Computed values

formula	space group	expt.	method	remark	result
half-Heusler NiMnSb	F-43m	ordered moment = 3.85 μB (half-Heusler, for Mn, spin moment only, XMCD sum rules), ordered moment = 0.19 μB (for Ni, 15 K, polarized neutron scattering)	B3LYP	-	spin magnetic moment μS on the manganese atom 4.10 μB; spin magnetic moment μS on the nickel atom 0.07 μB
wolframite-type MoMnO4	-	-	HSE06+D3	D3 may have made this false	spin magnetic moment μS on the manganese atom 4.11 μB
α-MnAs	P6_3/mmc	ordered moment = 3.4 μB (NiAs type, for Mn), ordered moment = 0.23 μB (NiAs type, for As, induced, antiparallel to Mn moment, neutron diffraction)	rev-vdW-DF2	-	spin magnetic moment μS on the manganese atom 2.71 μB; spin magnetic moment μS on the arsenic atom 0.10 μB
cubic Mn3Si (manganese silicide)	Fm-3m	ordered moment = 1.72 μB (DO3, for Mn, B site)	r2SCAN+D4	-	spin magnetic moment μS on the manganese atom 3.04 μB
trigonal Mn4Nb2O9 (manganese niobium oxide)	P-3c1	ordered moment = 5 μB (for Mn, approximate, neutron diffraction)	r2SCAN+D4	-	spin magnetic moment μS on the manganese atom 4.09 μB
Cs2KMnF6	Fm-3m	-	rev-vdW-DF2	-	spin magnetic moment μS on the manganese atom 3.17 μB
tetragonal MnNi intermetallic	P4/mmm	MnNi (CuAu (L1_0) type, P4/mmm): ordered moment = 4 μB (for Mn, 77 K, neutron diffraction)	HSEsol	-	spin magnetic moment μS on the manganese atom 3.95 μB; spin magnetic moment μS on the nickel atom 1.10 μB
MnGeO3	Pbca	ordered moment = 4.27 μB (orthopyroxene (enstatite type), for Mn, 1.1 K, second Mn sublattice, neutron diffraction)	BEEF-vdW	-	spin magnetic moment μS on the manganese atom 4.14 μB
orthorhombic BiMn2O5 (bismuth manganese oxide)	Pbam	-	r2SCAN+U	-	spin magnetic moment μS on the manganese atom 3.31 μB
tetragonal MnNa2Ge2Se6	I4/mcm	-	B3LYP	-	spin magnetic moment μS on the manganese atom 4.40 μB
rock-salt MnO	Fm-3m	ordered moment = 5 μB (for Mn, neutron diffraction)	AM05	-	spin magnetic moment μS on the manganese atom 3.97 μB
L10 PtMn	-	ordered moment = 4.3 μB (tetragonal, for Mn, 290 K)	DFT-LDA	-	spin magnetic moment μS on the manganese atom 3.31 μB
spinel Fe2MnO4	-	ordered moment = 4.6 μB (spinel, for Mn, 4.2 K, tetrahedral A site, neutron diffraction), ordered moment = 4.6 μB (spinel, for Fe, 4.2 K, octahedral B-site average, about 90% Fe, rest Mn, neutron diffraction)	optB86b-vdW	-	spin magnetic moment μS on the manganese atom 2.99 μB; spin magnetic moment μS on the iron atom 3.57 μB
braunite Mn7SiO12	-	-	DFT-LDA	-	spin magnetic moment μS on the manganese atom 3.50 μB
trigonal MnBr2 (manganese bromide)	P-3m1	ordered moment = 5 μB (CdI2 type, for Mn)	HSE06+D3	D3 may have made this false	spin magnetic moment μS on the manganese atom 4.54 μB
full-Heusler InMnCu2	-	-	B3LYP	-	spin magnetic moment μS on the manganese atom 4.24 μB
alpha-MnS	Fm-3m	ordered moment = 5 μB (α, for Mn, low temperature, neutron diffraction)	GGA-PBE	-	spin magnetic moment μS on the manganese atom 4.09 μB
AlMnCu2 Heusler alloy	Fm-3m	ordered moment = 4 μB (Heusler, for Mn)	revTPSS	-	spin magnetic moment μS on the manganese atom 3.37 μB
tetragonal BaMn2As2 (barium manganese arsenide)	I4/mmm	ordered moment = 3.88 μB (tetragonal ThCr2Si2-type, for Mn, 10 K, neutron powder diffraction)	r2SCAN+D4	-	spin magnetic moment μS on the manganese atom 3.92 μB
rhombohedral Bi2MnTe4 (bismuth manganese telluride)	R-3m	ordered moment = 4.04 μB (for Mn, 10 K, neutron powder diffraction)	AM05	-	spin magnetic moment μS on the manganese atom 4.16 μB
La4Cu6MnS10	P-1	-	vdW-DF2	-	spin magnetic moment μS on the manganese atom 4.21 μB
C1b SnPtMn	-	ordered moment = 3.52 μB (cubic half-Heusler, for Mn, 2 K, powder neutron diffraction)	revPBE+D3	-	spin magnetic moment μS on the manganese atom 3.67 μB
Mn2Mo3O8	P63mc	ordered moment = 4.3 μB (for Mn, 4.2 K, neutron powder diffraction)	GGA-PBEsol	-	spin magnetic moment μS on the manganese atom 3.81 μB; spin magnetic moment μS on the molybdenum atom 0.01 μB
α-Mn2SiO4	-	ordered moment = 5 μB (orthorhombic, for Mn, 4.2 K)	vdW-DF2	-	spin magnetic moment μS on the manganese atom 4.16 μB